## RbCuCrF6 (C2)
r²SCAN+rVV10 results
atomic volume: 14.1 Å3/atom

## PtKCs (P63/mmc, No. 194)
r²SCAN+rVV10 results
atomic volume: 32.3 Å3/atom

## ScFeRu2 (Fm-3m)
DFT-r2SCAN results
atomic volume: 14.6 Å3/atom

## LiLaAgZn (F-43m)
DFT-r2SCAN results
atomic volume: 22.7 Å3/atom

## Ta3Ba2NaO10 (I-4m2, No. 119)
r²SCAN+rVV10 results
atomic volume: 14.7 Å3/atom

## Ba2Pd4GaSn (Pmm2)
DFT-r2SCAN results
atomic volume: 24.8 Å3/atom

## SnHgCa (P63mc, No. 186)
DFT-PBE results
atomic volume: 27.1 Å3/atom

## FeAg2O3 (Cmc21, No. 36)
DFT-r2SCAN results
atomic volume: 14.1 Å3/atom

## AlBa2LiSi2 (Imm2, No. 44)
DFT-r2SCAN results
atomic volume: 28.4 Å3/atom

## GaLiGe (F-43m, No. 216)
DFT-PBE results
atomic volume: 18.3 Å3/atom
measured: GaLiGe (P63mc): volume 17.07 Å³/atom (diffraction)

## AcNaF4 (P3, No. 143)
DFT-r2SCAN results
atomic volume: 14.9 Å3/atom

## EuSi (Cmcm, No. 63)
DFT-r2SCAN results
atomic volume: 24.9 Å3/atom

## TiVSe4 (P2/m)
DFT-r2SCAN results
atomic volume: 22.3 Å3/atom

## BeRu2Si (Fm-3m, No. 225)
DFT-PBE results
atomic volume: 11.7 Å3/atom

## SnNi2Y (P63/mmc, No. 194)
DFT-r2SCAN results
atomic volume: 17.6 Å3/atom

## MnNaBr3 (R3c, No. 161)
r²SCAN+U+rVV10 results
atomic volume: 26.8 Å3/atom